r2SCAN+U run on Rb2Co3F8 (C2/m) finished: volume = 16.4 Å³ per atom
r2SCAN+U run on CeAl2AmO6 (Imm2) finished: volume = 10.7 Å³ per atom
DFT (r2SCAN) run on CaPdAlSi2 (I-4m2) finished: volume = 17.6 Å³ per atom
DFT (r2SCAN) run on WRh4Zn3 (P4/mmm) finished: volume = 13.7 Å³ per atom
DFT (r2SCAN) run on CsCmNb2O7 (Pmc21) finished: volume = 15.3 Å³ per atom
DFT (r2SCAN) run on TiTa4Mo (C2/m) finished: volume = 17.4 Å³ per atom
r2SCAN+rVV10 run on K2ZrSe2S (C2/c) finished: volume = 30.7 Å³ per atom
DFT (r2SCAN) run on AgOsCl6 (P42/m) finished: volume = 25.3 Å³ per atom
r2SCAN+rVV10 run on C6H8BrN (Pnma) finished: volume = 10.2 Å³ per atom [experimental value: volume = 10.96 Å³/atom (173 K, diffraction)]
r2SCAN+U run on Fr2TiF6 (P-3m1) finished: volume = 19.6 Å³ per atom
r2SCAN+U run on Fe4O5F3 (Pc) finished: volume = 10.7 Å³ per atom
DFT (r2SCAN) run on Sc4InSbN2 (P-6m2) finished: volume = 17.0 Å³ per atom
DFT (r2SCAN) run on PtAu2Zn3 (C2/c) finished: volume = 15.3 Å³ per atom
DFT (r2SCAN) run on Y4PdPt3 (Pm) finished: volume = 22.1 Å³ per atom
DFT (r2SCAN) run on LaNi2 (P6/mmm) finished: volume = 19.1 Å³ per atom [experimental value: LaNi2 (Fd-3m): volume = 16.56 Å³/atom (diffraction)]
r2SCAN+rVV10 run on Rb5I4Br (Immm) finished: volume = 46.9 Å³ per atom